Computed values

Q: What does hybrid DFT (HSE06) give for Al2O3 in R-3?
A: The calculated VBM–CBM gap is 7.50 eV.
Measurements on Al2O3 (phase not stated) find a band gap of 8.85 eV (perpendicular orientation).

Q: What does DFT-PBE give for RbNbNCl in P-6m2?
A: The calculated VBM–CBM gap is 0.00 eV.

Task: estimate the DFT (r2SCAN) result for In6AlGaS8 in Amm2 (-2.4% biaxial strain in the (010) plane).
Answer: calculated VBM–CBM gap 0.84 eV

Q: What does PBE+SOC give for tetragonal BaTiO3?
A: The calculated VBM–CBM gap is 1.75 eV.
Experimentally, it has a band gap of 3.3 eV (perovskite, approximate).

Task: estimate the PBE+D3(BJ) result for ordered Sn0.75Ge0.25Te2 in P2/m.
Answer: calculated VBM–CBM gap 0.00 eV

Q: What does PBE0@PBE give for ordered Ga0.5Al1.5O3 in R3 (+4.5% [0001] uniaxial strain)?
A: The calculated VBM–CBM gap is 7.00 eV.
When Ga0.5Al1.5O3 (alloy, R-3c) is measured, the band gap is 7.88 eV (film, XPS energy-loss onset).

Task: estimate the DFT-PBE result for ordered Zn0.5Hg0.5S0.5Te0.25Se0.25 in Pm (-1.5% biaxial strain in (001), no Poisson relaxation).
Answer: calculated VBM–CBM gap 0.00 eV

Task: estimate the PBE+D3 result for ordered In0.25Ga0.75Se in P3m1.
Answer: calculated VBM–CBM gap 0.52 eV